AsNb<sub>4</sub>P<sub>3</sub> [Cm, no. 8] by GGA-PBEsol -> energy relative to the C2 order -6.256 meV/atom
ZrTiO4 [Cm], +3% biaxial strain in the (001) plane by PET-OMat-S+D3(BJ) (machine-learned potential) (remark: doubtful) -> volume 13.9 Å³ per atom
TiAl (titanium aluminide) [P4/nmm, no. 129] by LDA (remark: without LO-TO splitting) -> highest zone-center phonon 282 cm⁻¹
CuOPbS [Pmmm, no. 47] by SevenNet-0 (machine-learned potential) -> lowest optical phonon at the zone centre (negative if imaginary) -160.1 cm⁻¹
B8 beryllium telluride by GGA-PBEsol -> calculated band gap 0.00 eV; vs expt.: BeTe (zincblende, F-43m): band gap = 2.7 eV
SSeW [P-3m1, no. 164], uniaxially strained by +1.5% along [11-20] by PBE+D3(BJ) -> lowest optical phonon at the zone centre (negative if imaginary) 27.08 cm⁻¹, mean electronic relative permittivity 12.44, long-wavelength refractive index (mean over directions) 3.527
Pt<sub>3</sub>Fe intermetallic [R-3m, no. 166] by EAM (force field) -> volume 13.9 Å³ per atom; vs expt.: Pt3Fe (Pm-3m): volume = 14.42 Å³/atom (diffraction)
FeCr<sub>2</sub>Se<sub>4</sub> (iron chromium selenide) [C2/m, no. 12], ε<sub>biax</sub> = -3% in the (010) plane by r²SCAN -> density of states within about 0.2 eV of the Fermi level 0.922 states/eV per atom, energy relative to the unstrained cell 20.44 meV/atom, mean in-plane stress, positive in tension -6.909 GPa
Cr3Si-type Nb<sub>3</sub>Rh, ε<sub>biax</sub> = -0.8% in the (001) plane by GGA-PBEsol -> density of states within about 0.2 eV of the Fermi level 0.779 states/eV per atom, energy relative to the unstrained cell 3.912 meV/atom, mean in-plane stress, positive in tension -3.933 GPa
Mg2ZrTiO6 [P4/mmm] by GGA-PBEsol -> elastic constant C33 346.9 GPa, elastic constant C44 54.17 GPa
Li3AsO4 [Pmn21], +1.5% biaxial strain in the (001) plane, other dimensions held by HSE06@PBE -> calculated band gap 5.94 eV
L12-ordered CoPd<sub>3</sub>, under 4 GPa by r²SCAN -> magnetic moment 0.83 μB per atom; vs expt.: CoPd3 (phase not stated) at ambient pressure: saturation moment per atom = 0.85 μB (extrapolated to 0 K and infinite field, magnetic induction)
Mg<sub>3</sub>ZnO<sub>4</sub> (magnesium zinc oxide) [Cmmm, no. 65], ε<sub>biax</sub> = +1.2% in the (001) plane by GGA-PBE -> energy relative to the unstrained cell 2.926 meV/atom, mean in-plane stress, positive in tension 3.938 GPa
SnSi<sub>11</sub> (tin silicide) [C222, no. 21], ε<sub>biax</sub> = +1.5% in the (001) plane by r²SCAN (remark: doubtful) -> energy relative to the unstrained cell 4.709 meV/atom
InSb (indium antimonide) [F-43m, no. 216], fixed GaSb cell by GGA-PBE -> Poisson's ratio (Hill average) 0.405, longitudinal speed of sound in a polycrystal 4.111 km/s, transverse speed of sound in a polycrystal 1.640 km/s, elastic Debye temperature 178.1 K; vs expt.: unstrained InSb (F-43m): Poisson's ratio = 0.298 (isotropic average of measured elastic constants), longitudinal speed of sound = 3.4 km/s, transverse speed of sound = 1.91 km/s (293 K), Debye temperature = 200 K (calorimetric, limit at 0 K)
CoFeN<sub>2</sub> (cobalt iron nitride) [P-4m2, no. 115], +2.4% biaxial strain in (001), no Poisson relaxation by PET-OMat-S (machine-learned potential) (remark: without LO-TO splitting) -> highest zone-center phonon 560 cm⁻¹
Cd<sub>2</sub>SSe [P3m1, no. 156], [0001] axis strained by +1.5%, remaining dimensions unchanged by MS2 -> calculated band gap 0.94 eV
BiTaO<sub>4</sub> (bismuth tantalate) [I4<sub>1</sub>/amd, no. 141] by SevenNet-0 (machine-learned potential) -> volume 16.1 Å³ per atom; vs expt.: BiTaO4 (Pnna): volume = 13.72 Å³/atom (diffraction)
TaReS2Te2 [P-6m2] by PBE+D3(BJ) -> density 9.018 g/cm³, mean distance to the nearest neighbour 2.598 Å, lattice constant a 3.373 Å, lattice constant c 12.83 Å, mean distance from the Ta site to its 6 nearest neighbours 2.784 Å
Bi<sub>2</sub>S<sub>3</sub>Sb<sub>2</sub>SeTe<sub>2</sub>, nanosheet by HSE (remark: doubtful) -> ionization energy 6.14 eV
HfSiCSn [P3m1] by vdW-DF-C09 -> calculated band gap 0.00 eV
PtAu intermetallic [P4/mmm, no. 123] by EAM (force field) -> volume 17.0 Å³ per atom
Pb3HfTi2O9 [P-3m1], -1% biaxial strain in the (10-10) plane by MACE-MPA-0 (machine-learned potential) -> energy relative to the unstrained cell 2.084 meV/atom, mean in-plane stress, positive in tension -2.536 GPa
LaScO<sub>3</sub> (lanthanum scandate) [P3m1, no. 156], under 8 GPa by HSE -> calculated smallest direct gap 5.579 eV; vs expt.: LaScO3 (Pnma) at ambient pressure: band gap = 6.0 eV (onset of optical conductivity)